Calculated properties

At the r²SCAN+rVV10 level, Sc3Pd2Zn7 [C2/m] shows a density of electronic states g(E) within roughly 0.4 eV on either side of the Fermi level of 0.684 states/eV per atom.

According to HSEsol, Sc6Sb2P [P-62m] has a density of electronic states g(E) within roughly 0.4 eV on either side of the Fermi level of 0.773 states/eV per atom.

According to GGA-PBEsol, hexagonal Cd3Y3PtCu2 [P-62m, hexagonal] has a density of electronic states g(E) within roughly 0.4 eV on either side of the Fermi level of 0.785 states/eV per atom.

According to HSE, a neutral iridium vacancy (next to 11 Ir and 1 Pt) in tetragonal Ir8Pt [I4/mmm, tetragonal] (27-atom supercell) has a density of electronic states g(E) within roughly 0.4 eV on either side of the Fermi level of 0.741 states/eV per atom.

At the r²SCAN level, substitutional nitrogen on the carbon site (next to 3 Ta and 3 W) in trigonal TaWMo2C4 [P3m1, trigonal] (substitution level 1/16) shows a density of electronic states g(E) within roughly 0.4 eV on either side of the Fermi level of 0.295 states/eV per atom.

At the r²SCAN level, a neutral gallium vacancy (site 2 of 2) in trigonal Sc9Ga3O2 [P-3m1, trigonal] (28-atom supercell) shows a density of electronic states g(E) within roughly 0.4 eV on either side of the Fermi level of 0.910 states/eV per atom.

At the r²SCAN+SOC level, Sc substituting for Y in LaY2In9 [P4/mmm] (1 in 4) shows a density of electronic states g(E) within roughly 0.4 eV on either side of the Fermi level of 0.426 states/eV per atom.

At the r²SCAN+rVV10 level, substitutional zinc on the germanium site in tetragonal HfTaGe [I4/mmm, tetragonal] (substitution level 1/10) shows a density of electronic states g(E) within roughly 0.4 eV on either side of the Fermi level of 0.501 states/eV per atom.

At the vdW-DF-cx level, orthorhombic Lu5ScZn5Si [Cmm2, orthorhombic] shows a density of electronic states g(E) within roughly 0.4 eV on either side of the Fermi level of 0.677 states/eV per atom.

According to GAM, a neutral selenium vacancy (site 3 of 3) in monoclinic La6PtSe5 [C2/m, monoclinic] (36-atom supercell) has a density of electronic states g(E) within roughly 0.4 eV on either side of the Fermi level of 1.313 states/eV per atom.

At the GGA-PBEsol level, a neutral carbon interstitial defect in monoclinic Sr3LaPt8 [Cm, monoclinic] (36-atom supercell) shows a density of electronic states g(E) within roughly 0.4 eV on either side of the Fermi level of 0.511 states/eV per atom.

According to r²SCAN, substitutional thallium on the indium site (next to 4 In and 2 Se) in monoclinic indium(I) selenide [C2/m, monoclinic] (substitution level 1/16) has a density of electronic states g(E) within roughly 0.4 eV on either side of the Fermi level of 0.164 states/eV per atom.

According to EV93, monoclinic Ti8Ir2Ga [C2/m, monoclinic] has a density of electronic states g(E) within roughly 0.4 eV on either side of the Fermi level of 1.066 states/eV per atom.

At the GGA-PBEsol level, substitutional platinum on the silver site in orthorhombic Ca2AgSi3 [Fmmm, orthorhombic] (substitution level 1/4) shows a density of electronic states g(E) within roughly 0.4 eV on either side of the Fermi level of 0.265 states/eV per atom.

At the GGA-PBEsol level, substitutional fluorine on the boron site in trigonal vanadium diboride [P-3m1, trigonal] (substitution level 1/36) shows a density of electronic states g(E) within roughly 0.4 eV on either side of the Fermi level of 0.409 states/eV per atom.

According to r²SCAN+SOC, substitutional tin on the gallium site (12-fold site) in tetragonal AgGa6 [P4/mmm, tetragonal] (substitution level 1/24) has a density of electronic states g(E) within roughly 0.4 eV on either side of the Fermi level of 0.351 states/eV per atom.

At the r²SCAN+rVV10 level, substitutional nickel on the rhodium site in C15 LaRh2 [Fd-3m, cubic] (substitution level 1/16) (remark: doubtful: the average over energy may be far from the value at the Fermi level itself, and can even change the other way) shows a density of electronic states g(E) within roughly 0.4 eV on either side of the Fermi level of 0.566 states/eV per atom.

At the HSE level, Sc substituting for Zr in Zr2AgS4 [I41/amd] (1 in 8) shows a density of electronic states g(E) within roughly 0.4 eV on either side of the Fermi level of 0.301 states/eV per atom.

According to r²SCAN, rhombohedral TaNb2C2 [R-3m, rhombohedral] has a density of electronic states g(E) within roughly 0.4 eV on either side of the Fermi level of 0.376 states/eV per atom.

According to WC, substitutional hafnium on the tantalum site (3-fold site) in hexagonal Ta3AlC2 [P63/mmc, hexagonal] (16.7% Hf-doped) has a density of electronic states g(E) within roughly 0.4 eV on either side of the Fermi level of 0.298 states/eV per atom.

According to GGA-PBEsol, Cd substituting for Al in cubic Laves phase LaAl2 [Fd-3m] (1 in 32) has a density of electronic states g(E) within roughly 0.4 eV on either side of the Fermi level of 0.581 states/eV per atom.

At the HSE level, Ir substituting for Al in NiAs-type AlP [P63/mmc] (2.78% Ir) (remark: doubtful) shows a density of electronic states g(E) within roughly 0.4 eV on either side of the Fermi level of 0.136 states/eV per atom.

At the GGA-PBEsol level, a neutral zinc antisite on the titanium site (next to 3 N) in trigonal Ti3ZnCN [P-3m1, trigonal] (48-atom supercell) shows a density of electronic states g(E) within roughly 0.4 eV on either side of the Fermi level of 0.463 states/eV per atom.

According to OFR2, a neutral oxygen vacancy in cubic PbNbO3 [Pm-3m, cubic] (40-atom supercell) has a density of electronic states g(E) within roughly 0.4 eV on either side of the Fermi level of 0.303 states/eV per atom.

At the rVV10 level, Fe3Al [Fm-3m] shows a density of electronic states g(E) within roughly 0.4 eV on either side of the Fermi level of 1.068 states/eV per atom, a degree of spin polarisation around EF of -23.24 % and a highest spin magnetic moment among all atomic sites of 2.361 Bohr magnetons. Experiment gives it an ordered moment of 2.2 μB (for Fe, Fe site with eight Fe neighbours).

At the GGA-PBEsol level, substitutional titanium on the vanadium site (site 2 of 2) in rhombohedral Sc3VO6 [R-3, rhombohedral] (substitution level 1/4) shows a density of electronic states g(E) within roughly 0.4 eV on either side of the Fermi level of 0.373 states/eV per atom, a degree of spin polarisation around EF of 80.80 %, a net μ_spin per cell of 7 Bohr magnetons and a highest spin magnetic moment among all atomic sites of 1.783 Bohr magnetons.

At the BEEF-vdW level, substitutional hafnium on the titanium site in trigonal TiRhZn [P-3m1, trigonal] (substitution level 1/12) shows a density of electronic states g(E) within roughly 0.4 eV on either side of the Fermi level of 0.607 states/eV per atom.

At the HSEsol level, Mn substituting for Cu in HfCuAl5 [P4/mmm] (1 in 4) shows a density of electronic states g(E) within roughly 0.4 eV on either side of the Fermi level of 0.273 states/eV per atom.

According to r²SCAN, AlB2-type MnB2 [P6/mmm] has a density of electronic states g(E) within roughly 0.4 eV on either side of the Fermi level of 0.146 states/eV per atom and a highest spin magnetic moment among all atomic sites of 3.001 Bohr magnetons. When it is measured, the ordered moment is 2.6 μB (powder, for Mn, neutron diffraction).

At the r²SCAN level, substitutional carbon on the nitrogen site (site 3 of 8) in rhombohedral Hf3Zr2V3N8 [R3m, rhombohedral] (12.5% C-doped) (remark: doubtful: the cell's symmetry or starting geometry may have kept it from a lower structure) shows a density of electronic states g(E) within roughly 0.4 eV on either side of the Fermi level of 0.537 states/eV per atom.

At the GGA-PBEsol level, hexagonal Ho2Fe6BC3 [P-6m2, hexagonal] (remark: doubtful: the run may have ended in a false, metastable or unconverged electronic or spin state) shows a density of electronic states g(E) within roughly 0.4 eV on either side of the Fermi level of 1.552 states/eV per atom and a ΔH_mix relative to HoFe3B2 (P6/mmm) and HoFe3C2 (P6/mmm) of 2.446 meV/atom.

According to HSE, cubic V3Al2C [P4132, cubic] has a density of electronic states g(E) within roughly 0.4 eV on either side of the Fermi level of 0.369 states/eV per atom.